Compound  Symmetry  System  Functional  Remark  Result  measured
Ga2Al2N3As  Cm  neutral N interstitial, 32-atom cell, from the pure elements  PET-MAD-S 1.6 (machine-learned potential)  -  E$_f$ 2.10 eV  -
brookite (titanium(IV) oxide)  -  -  Buckingham (force field)  -  volume per atom 10.6 Å³/atom  volume = 10.72 Å³/atom (diffraction)
Al$_5$CuNi$_4$  C2/m  -  PBEsol  -  DOS near E$_F$ (about ±0.4 eV) 0.377 states/eV per atom; mixing energy relative to AlCu and AlNi in the C2/m structure -22.83 meV per atom  -
disodium telluride  Pnma  As substituting for Te, on 1 of 8 sublattice sites  PET-OMat-S (machine-learned potential)  -  energy of substitution 2.23 eV  -
In$_3$PAsSb  Imm2  (010) surface plane, thickness t = 10.9 Å  r2SCAN  -  calculated energy band gap 0.83 eV  -
zinc-blende germanium carbide  F$\bar{4}$3m  -  WC  -  volume per atom 12.0 Å³/atom  -
SnGe2S5Se  -  sheet  PBE  doubtful  ionization potential (IP) 6.46 eV  -
AlN  F-43m  (110) surface, 9.2 Å film  HSE06@PBE  -  ionization potential (IP) 6.58 eV  AlN (P63mc): ionisation energy = 9.5 eV (air-exposed epitaxial film, unchanged after sputter and anneal, synchrotron ARUPS)
ordered Ta$_{0.5}$Nb$_{0.5}$Al$_3$  C2/m  (010) surface plane, thickness t = 3.9 Å  optB88-vdW  -  DOS near E$_F$ (about ±0.2 eV) 0.917 states/eV per atom  -
Co$_3$Cu  P$\bar{6}$m2  -  EAM (force field)  -  Voigt–Reuss–Hill shear modulus 64.02 GPa; VRH Young's modulus 170.0 GPa; C11 251.4 GPa; C12 139.8 GPa; C13 96.53 GPa; C33 308.5 GPa  -
Y$_2$MgSe$_4$  Fd$\bar{3}$m  -  PBE  -  volume per atom 28.4 Å³/atom  -
ordered PtGe$_{0.5}$Si$_{0.5}$  Pmn2$_1$  (100) surface plane, thickness t = 5.4 Å  LDA  -  work function 5.05 eV  -
β-trisilicon tetranitride  P6$_3$/m  (0001) surface plane, thickness t = 4.4 Å  HSE06@PBE  -  calculated energy band gap 2.67 eV  bulk Si3N4 (cubic spinel, Fd-3m): band gap = 4.8 eV (powder, soft X-ray absorption and emission spectroscopy)
orthorhombic germanium(II) selenide  -  sheet, layer number N = 1  rev-vdW-DF2  -  ionization potential (IP) 4.69 eV  GeSe (orthorhombic (GeS-type, Pnma)): ionisation energy = 5.47 eV (photoemission)
Al4Se3S  P3m1  Cd substituting for Al (site 2 of 4), 1 in 16  PBE+D3(BJ)  -  a-axis lattice constant 3.719 Å; unit-cell parameter c 15.88 Å; average of the 4 shortest interatomic distances from the doping site 2.612 Å; per-atom volume change ΔV/V$_0$ -0.250 %  -
Zr3Ti2Si3  P63/mcm  -  BLYP  -  DOS near E$_F$ (about ±0.4 eV) 0.618 states/eV per atom  -
Pb3CSe  P3m1  sheet, 1 layer  rev-vdW-DF2  -  DOS near E$_F$ (about ±0.2 eV) 0.451 states/eV per atom  -
lead difluoride  Fm$\bar{3}$m  (111) surface plane, thickness t = 6.9 Å  rSCAN  doubtful: it includes the strain energy of another functional's geometry  surface energy σ 0.23 J/m2  -
Cs4NF  C2/m  -  WC  doubtful  DOS near E$_F$ (about ±0.2 eV) 0.423 states/eV per atom  -
Au$_2$AgSn  P$\bar{6}$m2  As substituting for Sn, on 1 of 8 sublattice sites  PBE  -  DOS near E$_F$ (about ±0.4 eV) 0.431 states/eV per atom  -
O3-NaTiO$_2$  -  Hf substituting for Ti, 14.3% Hf-doped  PBE  -  a-axis lattice constant 3.028 Å; unit-cell parameter c 16.69 Å; average of the 6 shortest interatomic distances from the doping site 2.098 Å; per-atom volume change ΔV/V$_0$ 2.581 %  -
2H beta-gallium monoselenide  -  sheet, layer count 2  PBE+D3(BJ)  -  cleavage energy E$_{cl}$ 0.31 J/m2  -
TiGeSi  C2/c  (001) surface plane, thickness t = 8.7 Å  PBEsol  -  DOS near E$_F$ (about ±0.2 eV) 0.783 states/eV per atom  -
YScGa$_2$N$_4$  P2/m  -  SevenNet-l3i5 (machine-learned potential)  -  bulk modulus B 187 GPa  -